Calculated properties

| crystal | space group | system | theory | remark | result | experiment |
|---|---|---|---|---|---|---|
| C$_8$H$_{22}$N$_2$O$_{20}$ | P-1 | - | rVV10 | - | theoretical band gap 3.14 eV | optical gap 4.01 eV |
| C$_6$H$_2$Cl$_2$O$_4$ | P2$_1$/c | at 3 gigapascals | r²SCAN+D3(BJ) | - | lowest optical phonon at the zone centre (negative if imaginary) 82.64 cm⁻¹ | - |
| ZnGa$_2$SnO$_6$ | R3 | uniaxial strain ∥ [11-20]: +3%, transverse dimensions constant | DFT-LDA | doubtful | hole mass (harmonic mean over directions) 2.015 m_e | - |
| CrMn$_3$ | Pm-3m | - | r2SCAN meta-GGA | - | density of states within about 0.2 eV of the Fermi level 1.177 states/eV per atom; mean Fermi velocity 4.106 10⁵ m/s; shear modulus (Hill average) 101.0 GPa; Young's modulus (Hill average) 272.1 GPa; elastic constant C11 363.1 GPa; elastic constant C12 265.2 GPa | - |
| C$_6$H$_{12}$O$_6$Re$_2$S$_2$ | P-1 | - | rVV10 | - | volume 11.0 Å³/atom | volume 11.32 Å³/atom (173 K, diffraction) |
| NbW$_3$S$_5$Te$_3$ | P3m1 | - | HSE06+D3(BJ) | doubtful: it includes the strain energy of another functional's geometry | energy of formation -0.66 eV/atom | - |
| GaAlB$_2$P$_4$ | P3m1 | - | PET-MAD-S 1.6 (machine-learned potential) | - | elastic constant C44 63.78 GPa; Poisson's ratio (Hill average) 0.215; Vickers hardness (empirical estimate) 11.62 GPa; longitudinal speed of sound in a polycrystal 8.175 km/s; transverse speed of sound in a polycrystal 4.924 km/s; elastic Debye temperature 645.5 K | - |
| Co$_3$NiAl$_2$ | Cm | +1.6% isotropic strain within the (100) plane | HSEsol | - | net moment 0.96 μB/atom | - |
| Cs$_3$NaS$_4$ | Immm | - | r2SCAN meta-GGA | - | volume 35.1 Å³/atom | - |
| HfTiZn$_4$Al$_6$ | I-42m | - | HSE06 hybrid DFT | - | theoretical band gap 0.00 eV | - |
| Fe$_7$Sn | I4/mmm | - | HSE03 | - | theoretical band gap 0.00 eV | - |
| MgCd$_4$Zn$_2$Te$_7$ | Imm2 | uniaxial strain ∥ [100]: +2%, transverse dimensions constant | HSE06 hybrid DFT | - | theoretical band gap 1.70 eV | - |
| ZrCo2Ge3 | I4/mmm | -3% biaxial strain in the (001) plane, other dimensions held | r2SCAN meta-GGA | - | density of states within about 0.4 eV of the Fermi level 0.540 states/eV per atom; energy relative to the unstrained cell 30.69 meV/atom; mean in-plane stress, positive in tension -11.04 GPa | - |
| Mn$_2$Co$_3$Al | Cmmm | - | r2SCAN meta-GGA | - | net moment 1.35 μB/atom | - |
| SO$_2$ | Aea2 | at 3 gigapascals | HSE06+D3 | - | theoretical band gap 3.93 eV | - |
| TiFeO3 | R-3m | on the lattice of TiRuO3 | PBEsol+U | - | density of states within about 0.2 eV of the Fermi level 1.090 states/eV per atom; spin polarisation near the Fermi level 13.83 %; largest spin moment on one atom 3.914 μB | unstrained TiFeO3 (R-3): ordered moment 4 μB (for Fe, approximate, neutron diffraction) |
| Cu$_9$In$_2$Ge | P4/mmm | +1% isotropic strain within the (110) plane | DFT-LDA | - | density of states within about 0.4 eV of the Fermi level 0.297 states/eV per atom; energy relative to the unstrained cell 1.959 meV/atom; mean in-plane stress, positive in tension 2.429 GPa | - |
| TaMoSi | P-62m | - | PET-OMat-S (machine-learned potential) | without LO-TO splitting | top optical phonon 449 cm-1 | - |
| sanmartinite (ZnWO₄) | - | using the MnWO₄ cell parameters | HSEsol | - | theoretical band gap 4.26 eV | - |
| BaPb$_3$O$_4$ | P-62c | - | TASK | - | theoretical smallest direct gap 3.403 eV | - |
| In$_2$BiS$_4$ | Imma | - | DFT (PBEsol) | - | energy of formation -0.45 eV/atom | - |
| KMgBiI6 | P312 | +1% biaxial strain in the (0001) plane | DFT (PBEsol) | - | mean electron mass 0.91 m_e | - |
| GaAsO$_3$ | R3m | - | MACE-MPA-0 (machine-learned potential) | - | lowest optical phonon at the zone centre (negative if imaginary) 180.1 cm⁻¹ | - |
| VSn$_3$S$_5$Se$_3$ | Cm | - | HSE06 hybrid DFT | - | theoretical band gap 0.63 eV | - |